Calculated properties

vdW-DF2 gives monazite neodymium orthophosphate a lattice constant a of 6.573 Å, a lattice constant b of 7.118 Å, a lattice constant c of 8.317 Å and a cell angle β of 126.22 degrees. In the lab, NdPO4 (P21/c) shows b = 6.95 Å (diffraction, on the paper's own axes). HSEsol predicts that yttrium tritelluride (space group Cmcm) has a lattice constant a of 4.272 Å, a lattice constant b of 25.481 Å and a lattice constant c of 4.269 Å. OFR2 predicts that A15 Nb3Ge (space group Pm-3n) has a lattice constant a of 5.127 Å. Measurements on it find a = 5.144 Å (powder, X-ray diffraction). vdW-DF2 gives Heusler Ni2TiIn a lattice constant a of 6.271 Å. As measured, it has a = 6.098 Å (X-ray diffraction). r2SCAN+D4 predicts that SrIn2As2 (space group P63/mmc) has a lattice constant a of 4.236 Å and a lattice constant c of 18.154 Å. Experiment gives it a = 4.222, c = 18.11 Å (hexagonal EuIn2P2 type, single crystal, 200 K, single-crystal X-ray diffraction). revPBE predicts that C15 LaRu2 has a lattice constant a of 7.751 Å. Measurements on it find a = 7.702 Å (cubic Laves phase, MgCu2 type). rVV10 predicts that titanium silicocarbide (space group P63/mmc) has a lattice constant a of 3.090 Å and a lattice constant c of 17.755 Å. Experimentally, it has a = 3.066 Å (powder, X-ray diffraction). B3LYP gives rock salt chromium mononitride (space group Fm-3m) a lattice constant a of 4.183 Å. Measurements on it find a = 4.14 Å (X-ray diffraction). PBE predicts that indium(I) iodide (space group Cmcm) has a lattice constant a of 4.871 Å, a lattice constant b of 13.051 Å and a lattice constant c of 4.935 Å. In experiments on InI (Cmcm), a = 4.75, b = 12.76, c = 4.91 Å (diffraction, on the paper's own axes). PBEsol predicts that D022 vanadium trialuminide has a lattice constant a of 3.738 Å and a lattice constant c of 8.246 Å. In experiments on it, a = 3.78, c = 8.33 Å (D0_22). r2SCAN predicts that Heusler Ru2MnGa has a lattice constant a of 5.958 Å. Measurements on it find a = 5.992 Å (L21, 298 K). PBE+D3 gives thallium vanadium sulfide (space group I-43m) a lattice constant a of 7.500 Å. Experiment gives it a = 7.51 Å.